First-principles data

According to HSEsol, CoNiCu3Al5 [P4mm] has a DOS near E_F (about ±0.2 eV) of 0.146 states/eV per atom, a spin polarization P close to the Fermi level of 9.82 % and a maximum site-projected spin moment of 1.112 μ_B.

According to SevenNet-0 (machine-learned potential), ordered Li3As0.5Sb0.5 [P-6m2] (remark: without LO-TO splitting) has a highest optical phonon frequency at Γ of 427 1/cm.

According to EAM (force field), FeAu4 [I4/mmm] has a V/N of 15.8 Å^3/atom.

At the DFT (PBEsol) level, Sr4IrPt3Si4 [I-42m] shows a V/N of 22.9 Å^3/atom.

At the hybrid DFT (HSE06) level, Ta on the Sc site (TaSc) (8-fold site) in Sc5Si3 [P63/mcm] (1 in 30) shows a DOS near E_F (about ±0.4 eV) of 0.432 states/eV per atom.

According to PET-OMat-S (machine-learned potential), a (1 1 0)-oriented surface of TaMnRuGa [F-43m] (6.4 Å film) has a specific surface energy of 2.03 J m⁻².

At the DFT-LDA level, the (100) surface of Au6Cu3Ga2 [P-1] (13.7 Å film) (remark: doubtful: the cells may differ in a second way, such as a distortion that only some of them made, so their differences needn't come from the stated change) shows a DOS near E_F (about ±0.2 eV) of 0.320 states/eV per atom.

At the hybrid DFT (HSE06) level, a (100) film of Sc4TiAs5 (about 8 Å thick ({310} on the underlying cubic axes), with Lu for the outermost Sc) shows a DOS near E_F (about ±0.2 eV) of 0.287 states/eV per atom.

According to hybrid DFT (HSE06), BeZnS2 [Cm] has a calculated band gap E_g of 4.08 eV.

At the DFT (r2SCAN) level, Ta substituting for Nb (next to 12 Al) in Ti3Nb3Al10 [Cmmm] (1 in 6) shows a DOS near E_F (about ±0.4 eV) of 0.485 states/eV per atom.

According to DFT (r2SCAN), Ru2Ni3Al5 [Cmmm] has a calculated band gap E_g of 0.00 eV.

According to SCAN+rVV10, a (1 1 0)-oriented surface of NbPd2 [I4/mmm] (7.1 Å film) has a DOS near E_F (about ±0.2 eV) of 0.691 states/eV per atom.

At the MACE-MPA-0 (machine-learned potential) level, Ta3Nb5Co8 [Cm] shows a formation enthalpy of -0.17 eV per atom.

According to DFT-LDA, a (1 0 1)-oriented surface of CoGe2 [I4/mcm] (3.8 Å film) has a DOS near E_F (about ±0.2 eV) of 0.834 states/eV per atom.

At the hybrid DFT (HSE06) level, Te on the Br site (TeBr) (3-fold site) in Li2CaBr4 [C2/m] (1 in 20) shows a calculated largest energy gap near the Fermi level of 2.811 eV, a calculated occupied-unoccupied gap of 1.747 eV, a total spin moment m_s of the cell of 1 μ_B and a maximum site-projected spin moment of 0.507 μ_B.

At the DFT (r2SCAN) level, the (110) surface of La3AuGa2 [P4/mmm] (7.9 Å film) shows a work function Φ of 3.13 eV.

At the DFT (r2SCAN) level, the (100) surface of Sr2HfSnO6 [I4/m] (5.7 Å film) shows an ionisation energy of 5.63 eV.

At the DFT-LDA level, a (0 0 1)-oriented surface of PbO2 [Pnma] (5.6 Å film) shows an ionisation energy of 7.48 eV.

According to r²SCAN+rVV10, a neutral Sc-on-Al antisite (ScAl) in ScPt3Al2 [P63/mmc] (48-atom cell, from the pure elements) has a defect formation energy of 0.13 eV.

According to DFT (r2SCAN), Bi2WO6 [C2/m] has an average nearest-neighbor distance around W (CN = 6) of 1.936 Å.

At the PET-MAD-S 1.6 (machine-learned potential) level, a (1 0 0)-oriented surface of Y3GeC [Cmcm] (3.7 Å film) (remark: doubtful: the cells may differ in a second way, such as a distortion that only some of them made, so their differences needn't come from the stated change) shows a specific surface energy of 0.91 J m⁻².

According to MGGAC, delafossite PdCoO2 [R-3m] has a DOS near E_F (about ±0.4 eV) of 0.146 states/eV per atom.

According to DFT (PBEsol), Cs4Au2AsP [Amm2] has a V/N of 34.0 Å^3/atom.

According to r²SCAN+D3(BJ), an atomically thin sheet of Sn3CuO4 (remark: doubtful) has a work function Φ of 4.71 eV.

At the optB88-vdW level, Ta on the Y site (TaY) in Y3AlO [Pm-3m] (1 in 24) shows a DOS near E_F (about ±0.4 eV) of 0.572 states/eV per atom.

According to PBE0-1/3, CaMnF6 [P312] has a calculated largest energy gap near the Fermi level of 7.428 eV, a calculated occupied-unoccupied gap of 7.428 eV and a maximum site-projected spin moment of 2.705 μ_B.

At the DFT (r2SCAN) level, a (1 1 0)-oriented surface of LuAg4 [I4/m] (9.4 Å film) shows a calculated band gap E_g of 0.00 eV.

At the HSE12 level, a (0 0 1)-oriented surface of Ti2Rh3 [I4/mmm] (7.5 Å film) (remark: doubtful: it includes the strain energy of another functional's geometry) shows a specific surface energy of 1.81 J m⁻².

According to DFT (PBEsol), MgAuSb [F-43m] has a bulk modulus B of 80 GPa.

According to MACE-MPA-0 (machine-learned potential), Ti6RhNi5 [C2/m] has a lowest ω_opt(Γ) (< 0 if imaginary) of 34.12 1/cm.

At the hybrid DFT (HSE06) level, TiVO4 [Imm2] (remark: doubtful: it includes the strain energy of another functional's geometry) shows a formation enthalpy of -2.86 eV per atom.

At the WC level, NbCo2Ga [Fm-3m] shows a magnetic moment of 0.50 μ_B/atom. In experiments on it, the saturation moment per atom is 0.3475 μB.